1. La4Ge2I3 [P-3m1, trigonal]: r2SCAN+rVV10 mean atomic volume 35.4 Å³/atom
2. Ca3ZnO4 [P4/mmm, tetragonal]: DFT-r2SCAN shear modulus μ 79 GPa, Young's modulus E 196 GPa
3. rock-salt PbSe [Fm-3m]: Boltzmann equation in r2SCAN+rVV10 mean fractional phonon linewidth at T = 300 K from r²SCAN Boltzmann transport calculations 9.10 %
4. Ir2HfSi [Pnma, orthorhombic]: DFT-r2SCAN mean atomic volume 15.4 Å³/atom
5. PTeO5 (011) surface [Pnma, orthorhombic]: DFT-r2SCAN ionisation energy 8.91 eV
6. 1T-GeI2, start: r²SCAN: GW (G0W0@r2SCAN) calculated Eg 2.77 eV; vs experiment: band gap = 2.59 eV (optical measurement)
7. Nb2B3 [Cmcm, orthorhombic]: DFT-r2SCAN degree of current spin polarization (negative when minority-spin dominated) 0.00 %, smallest principal value of the plasma frequency tensor 4.71 eV, plasma frequency maximized over polarization directions 6.29 eV, ρ × λ 11.1 10⁻¹⁶ Ω m², minimum ρλ over the transport axes 8.8 10⁻¹⁶ Ω m², ρλ figure of merit along the least favorable axis 14.8 10⁻¹⁶ Ω m²
8. Zn3BeS4 [I-42m, tetragonal], temperature: 300, grain: 20: Boltzmann equation in r2SCAN direction-averaged lattice contribution to the thermal conductivity at 300 K from Boltzmann transport theory at the r2SCAN level 18.81 W m-1 K-1, lattice thermal conductivity along the least conductive direction at 300 K (BTE, r2SCAN) 18.43 W m-1 K-1, ratio of maximum to minimum directional lattice thermal conductivity at 300 K from the Boltzmann transport equation with the r2SCAN functional 1.06, mean fractional phonon linewidth at T = 300 K from r²SCAN Boltzmann transport calculations 0.75 %, coherence fraction κC/(κP + κC) at 300 K from r2SCAN BTE calculations 0.55 %, r2SCAN orientationally averaged lattice thermal conductivity κ_lat for 20 nm grains at 300 K 2.91 W m-1 K-1
9. Sr-åkermanite (Sr2MgSi2O7) [P-421m]: r2SCAN+rVV10 net spin moment 0.00 μB per atom
10. Li4CuGa3 [P-4m2, tetragonal]: anisotropic Eliashberg theory in r2SCAN anisotropic Migdal–Eliashberg critical temperature Tc (r²SCAN, SOC-corrected where applicable) 0.0 K
11. monoclinic Cu2GeS3 [Cc]: DFT-r2SCAN electronic dielectric permittivity εel (r2SCAN meta-GGA) 11.30
12. MnCo3 [Fm-3m]: DFT-r2SCAN calculated Eg 0.00 eV